Computed values

trigonal In4GaScN6 [P3], on the lattice of In4GaAlN6 | LAK | computed direct band gap 1.544 eV
monoclinic MgSn2O3 [C2/m], -3% biaxial strain in the (001) plane | DSH | computed direct band gap 2.827 eV
trigonal W2Mo2SSe7 [P3m1], +0.5% biaxial strain in the (0001) plane | HSE06@PBE | computed direct band gap 1.141 eV
CBrN [Pmmn] | HSE06+D3 | computed direct band gap 6.520 eV
monoclinic BaIn2O4 [P21/m], -1.6% biaxial strain in the (100) plane | HSE06 | computed direct band gap 3.959 eV; vs experiment: unstrained BaIn2O4 (monoclinic, P21/c): band gap 2.8 eV (powder, diffuse reflectance)
orthorhombic LaLu2TaO7 [Cmcm], +0.75% biaxial strain in the (001) plane | r²SCAN | computed direct band gap 4.140 eV
rhombohedral ZnGeSe3 [R-3] | N12-SX | computed direct band gap 0.844 eV
C40H60N2O6 [P-1] | HSE06+D3(BJ) | computed direct band gap 1.767 eV; vs experiment: C40H60N2O6 (P-1): optical gap 1.91 eV (film, optical absorption)
Be2HgZnS4 [Cm] | r²SCAN0 | computed direct band gap 3.782 eV
cubic Sr6N2BiAs [Fm-3m] | HSE06 | computed direct band gap 1.094 eV
tetragonal Ga2S3 [I41md], +1% uniaxial strain along [001] | PBEsol | computed direct band gap 2.414 eV; vs experiment: unstrained Ga2S3 (Cc): band gap 3.2 eV
tetragonal Sc4InN5 [I4/m] | HSE06 | computed direct band gap 2.527 eV
trigonal CsAlAsH [P3m1], +2.4% biaxial strain in the (0001) plane, other dimensions held | DD-r²SCANH | computed direct band gap 2.808 eV
C5H7Br2N5 [Pnma] | sX-LDA | computed direct band gap 3.353 eV
SnY4S7 [P-3m1], at 0.5 GPa | HSE06 | computed direct band gap 2.087 eV
monoclinic Ba2ZnAsBi [P21/m] | HSE06 | computed direct band gap 0.852 eV
hexagonal LiBa2AgP2 [P-6m2] | PBEsol | computed direct band gap 0.673 eV
GeH3BCl5AsSi [P21/m], at 1 GPa | GW (G₀W₀@r²SCAN) | computed direct band gap 4.778 eV
trigonal CaHfN2O8 [P-3] | HSE12 | computed direct band gap 6.104 eV
orthorhombic B4P3As [Amm2], on the lattice of B4P3Sb | LDA | computed direct band gap 1.427 eV
tetragonal YTaN2O [P4mm], on the lattice of LaTaN2O | HSE06 | computed direct band gap 2.062 eV; vs experiment: unstrained YTaN2O (alloy, Pnma): band gap 2.1 eV (diffuse reflectance)
tetragonal Pb2SnTi3O9 [P4/mmm], at 2 GPa | HSE06 | computed direct band gap 2.342 eV
monoclinic BaSCl [C2/m] | HSE06 | computed direct band gap 3.351 eV
thiourea (CH4N2S) phase VI [Pnma] | r²SCAN+D3(BJ) | computed direct band gap 3.792 eV